{"formula": "In4Sn", "sg": "I4/m", "xc": "r²SCAN+rVV10", "energy width of the hyperbolic regime [eV]": 0.00, "C*": 0.00, "lightness in CIE L*a*b* colour space": 95, "CIELAB red–green component": 0.00, "CIE 1976 colour parameter b*": 0.00, "lowest of the three principal plasma energies [eV]": 9.16}
{"formula": "thallium tin fluoride (Tl2SnF6)", "sg": "P-3m1", "case": "window: 120 400", "xc": "DFT-PBEsol", "phonon frequency ω of the strongest Raman-active mode with 120 < ω < 400 cm⁻¹ [cm⁻¹]": 206, "absolute Raman efficiency of the dominant line in the 120–400 cm⁻¹ window [10⁻⁹ per cm and steradian]": 38.2, "total Raman dS/dΩ (non-LO modes, 120–400 cm⁻¹) [10⁻⁹ per cm and steradian]": 40.4, "integrated intensity of the strongest Raman peak between 120 and 400 cm⁻¹ relative to the whole spectrum [%]": 12, "frequency of the highest optical mode at q = 0 neglecting LO–TO splitting [cm⁻¹]": 533}
{"formula": "lanthanum gold oxide (LaAuO3)", "sg": "Pnma", "xc": "DFT-r2SCAN", "volume [A^3/atom]": 14.8, "lab value": "LaAuO3 (Pbcm): volume 15.02 Å³/atom (diffraction)"}
{"formula": "CdIn2S4", "sg": "I-4", "xc": "DFT-r2SCAN", "heat of formation [eV per atom]": -0.78}